Simulation summary

Within DFT (PBEsol), a (100) film of Fe2Ni3 (about 7 Å thick ({211} on the underlying cubic axes)) is found to have an electronic DOS in a window of about ±0.2 eV centered on the Fermi energy of 1.057 states/eV per atom, a spin polarization P close to the Fermi level of -66.76 % and a maximum atom-resolved spin moment of 2.879 μB.
PtPdCo₂SiGe₃ in Pm, No. 6 was studied in MACE-MPA-0 (machine-learned potential), where its mean atomic volume equals 14.5 Å^3/atom.
Within DFT (PBEsol), a (110)-oriented surface of CoPd₂Ni in Pmmm, No. 47 (8.5 Å thick film) is found to have an electronic DOS in a window of about ±0.2 eV centered on the Fermi energy of 1.405 states/eV per atom, a spin polarization P close to the Fermi level of -75.27 % and a maximum atom-resolved spin moment of 2.081 μB.
Within DFT (PBE), the As_Ge defect in cubic cobalt monogermanide (site fraction 1/16) is found to have an energy of substitution of 0.32 eV.
Within DFT (PBEsol), a (010)-oriented surface of Ta₄WC₅ in Immm, No. 71 (4.4 Å thick film) is found to have an average distance from each atom to its closest neighbor of 2.136 angstrom, a film thickness t from the outermost nuclear positions of 2.423 angstrom and a shortest nearest-neighbor distance of 2.086 angstrom.
A (010)-oriented surface of tantalum pentoxide in Pmmn, No. 59 (6.6 Å thick film) was studied in DFT (PBE), where its electron affinity equals 3.66 eV. In experiments on Ta2O5 (phase not stated), the electron affinity is 3.3 eV.
The Zn_In defect (site 2 of 4) in ordered In₀.₈Al₀.₂P in R3m, No. 160 (25% Zn doping) was studied in DFT (PBE), where its cell length a equals 4.071 angstrom, its unit-cell parameter c equals 50.16 angstrom, its average of the 4 shortest interatomic distances from the doping site equals 2.427 angstrom and its volumetric strain based on volume per atom equals -4.964 %.
A sheet of MgGe₃O₄ was studied in DFT-LDA (remark: doubtful), where its electron affinity equals 3.59 eV.
Within DFT-LDA, Bi₂Sb₂SeS₃Te₂ in Pm, No. 6 is found to have an enthalpy of mixing ΔH_mix from the P2/m end members BiSbSe₂Te and BiSbS₂Te of -0.519 meV per atom.
Within r2SCAN meta-GGA, LuAl₃ in P6₃/mmc, No. 194 is found to have a mean atomic volume of 18.4 Å^3/atom.
Within PBE0@PBE, a (001)-oriented surface of KSbS₂ in C2/c, No. 15 (5.8 Å thick film) is found to have a computed bandgap energy of 2.90 eV. Experiment gives bulk KSbS2 (C2/c) a band gap of 1.67 eV (polycrystal, 300 K, database entry flagged as not calculated).
Cs₃Mg₃BrCl₈ in Cm, No. 8 was studied in PBEsol+D3(BJ), where its mean atomic volume equals 26.0 Å^3/atom.
Within DFT (PBE), a (100)-oriented surface of AlB₂N₃ in Imm2, No. 44 (4.1 Å thick film) is found to have an ionization energy of 5.48 eV.
Within DFT-LDA, a (112̄0)-oriented surface of ordered Sn₀.₂₅Si₀.₂₅Ge₀.₅ in R3m, No. 160 (H-capped slab of thickness 6.2 Å) is found to have a computed bandgap energy of 1.18 eV.
Within LAK, the v_Co⁰ defect in Co₃NiSi₈ in Pm3̄m, No. 221 (supercell size: 24 atoms, reference: pure elements) (remark: doubtful: it includes the strain energy of another functional's geometry) is found to have an energy of formation of 2.34 eV.
Within DFT-LDA, a (001)-oriented surface of simple cubic germanium (16.3 Å thick film) is found to have an E_surf of 0.59 J m⁻². Experimentally, Ge (Fd-3m) has a surface energy of 1.06 J/m² ({111} implied).